Formula	Symmetry	System	Method	Remark	Highest optical phonon frequency at Γ [cm-1]	measured
Ta2F	Fmmm	-	PET-MAD-S 1.6 (machine-learned potential)	without LO-TO splitting	472	-
BiTeI	-	freestanding sheet	PET-OMAD-S (machine-learned potential)	without LO-TO splitting	149	-
hexagonal CaAuAs	P6₃/mmc, hexagonal	-	r2SCAN meta-GGA	without LO-TO splitting	221	-
orthorhombic Nb₃CrO₈	Immm, orthorhombic	-	SevenNet-l3i5 (machine-learned potential)	without LO-TO splitting	667	-
HgCd4S5	R3m	-	DFT (PBEsol)	without LO-TO splitting	294	-
cubic RuGe	Pm-3m, cubic	-	DFT (PBEsol)	without LO-TO splitting	168	-
NaTl	Fd-3m	-	DFT (PBEsol)	without LO-TO splitting	171	-
rhombohedral ordered Si₀.₅Ge₀.₅	R-3m, rhombohedral	-1% biaxial strain in the (11-20) plane	Tersoff (force field)	without LO-TO splitting	515	Si0.5Ge0.5 (diamond-type random alloy, Fd-3m): highest zone-centre phonon 490 cm⁻¹ (film, 300 K, Raman scattering)
AlSe	I4/mcm	-	r2SCAN meta-GGA	without LO-TO splitting	430	-
hexagonal Ta₃S₄	P6₃/m, hexagonal	-	SevenNet-l3i5 (machine-learned potential)	without LO-TO splitting	371	-
orthorhombic TiSi	Cmmm, orthorhombic	+0.75% biaxial strain in the (001) plane	r2SCAN meta-GGA	without LO-TO splitting	364	-
Ti3CoNi4Si4	Pm	-	PET-OMat-S (machine-learned potential)	without LO-TO splitting	447	-
orthorhombic ordered PbHf₀.₅Ti₀.₅S₃	Amm2, orthorhombic	-	PET-OMat-S (machine-learned potential)	without LO-TO splitting	389	-
tetragonal ordered Cd₀.₅Zn₀.₅Te	P-4m2, tetragonal	-	r2SCAN meta-GGA	without LO-TO splitting	169	-
rhombohedral ordered Mg₀.₂Zn₀.₈S	R3m, rhombohedral	-	PET-OMAD-S (machine-learned potential)	without LO-TO splitting	403	-
KBiCl₄	-	freestanding sheet	DFT (PBEsol)	without LO-TO splitting	244	-
rock-salt TaC	Fm-3m	-2.4% biaxial strain in the (001) plane	DFT (PBEsol)	without LO-TO splitting	649	-
cubic Mg₃GaC	Pm-3m, cubic	-	PET-MAD-S 1.6 (machine-learned potential)	without LO-TO splitting	564	-
In2AsBi	P-4m2	-	r2SCAN meta-GGA	without LO-TO splitting	143	-
tetragonal TaAs	I4₁md, tetragonal	+0.5% biaxial strain in the (001) plane	MACE-MPA-0 (machine-learned potential)	without LO-TO splitting	253	unstrained TaAs (non-centrosymmetric body-centred tetragonal, I41md): highest zone-centre phonon 260.9 cm⁻¹ (single crystal, 300 K, polarized Raman scattering)
orthorhombic CaSbI	Fmmm, orthorhombic	-	PET-MAD-S 1.6 (machine-learned potential)	without LO-TO splitting	203	-
TaWS₄	-	freestanding sheet	DFT (PBE)	without LO-TO splitting	396	-
tetradymite-type Sb₂SeTe₂	-	+2.4% uniaxial strain along [0001]	PBE+D3(BJ)	without LO-TO splitting	182	unstrained Sb2SeTe2 (rhombohedral tetradymite-type, R-3m): highest zone-centre phonon 168 cm⁻¹ (300 K, polarised micro-Raman)
trigonal Sb₃Al₃PAs₅	P3m1, trigonal	-	PET-OMat-S+D3(BJ) (machine-learned potential)	without LO-TO splitting	442	-